{"formula": "cubic magnesium germanide", "observed": "shear modulus = 46.9 GPa (single crystal, isotropic average of measured single-crystal elastic constants), C11 = 118 GPa (single crystal, 298 K, adiabatic), C12 = 23 GPa (sound velocities), C44 = 46.5 GPa (sound velocities)", "xc": "MACE-MPA-0 (machine-learned potential)", "shear modulus (Hill average) [GPa]": 33.49, "Young's modulus (Hill average) [GPa]": 82.53, "elastic constant C11 [GPa]": 99.36, "elastic constant C12 [GPa]": 27.36, "elastic constant C44 [GPa]": 31.91, "Poisson's ratio (Hill average)": 0.232}
{"formula": "alpha-Sn", "sg": "Fd-3m", "observed": "C11 = 69 GPa (cubic, single crystal), C12 = 29.3 GPa (inelastic neutron scattering), C44 = 36 GPa (gray tin (α), single crystal); Sn (I41/amd): shear modulus = 17.2 GPa; Sn (beta (white tin), I41/amd): Poisson's ratio = 0.33; Sn (tetragonal (white tin), I41/amd): Young's modulus = 53 GPa", "xc": "DFT-PBEsol", "shear modulus (Hill average) [GPa]": 22.38, "Young's modulus (Hill average) [GPa]": 57.13, "elastic constant C11 [GPa]": 63.49, "elastic constant C12 [GPa]": 32.09, "elastic constant C44 [GPa]": 28.38, "Poisson's ratio (Hill average)": 0.276}
{"formula": "ZnSiS3", "sg": "R3c", "xc": "MACE-MPA-0 (machine-learned potential)", "shear modulus (Hill average) [GPa]": 11.72, "Young's modulus (Hill average) [GPa]": 32.88, "elastic constant C11 [GPa]": 119.1, "elastic constant C12 [GPa]": 72.13, "elastic constant C13 [GPa]": 15.21, "elastic constant C33 [GPa]": 89.97}
{"formula": "TaSi", "sg": "Cmmm", "xc": "PET-OMAD-S (machine-learned potential)", "shear modulus (Hill average) [GPa]": 69.12, "Young's modulus (Hill average) [GPa]": 184.8, "Poisson's ratio (Hill average)": 0.337, "longitudinal speed of sound in a polycrystal [km/s]": 4.989, "transverse speed of sound in a polycrystal [km/s]": 2.476, "elastic Debye temperature [K]": 332.6}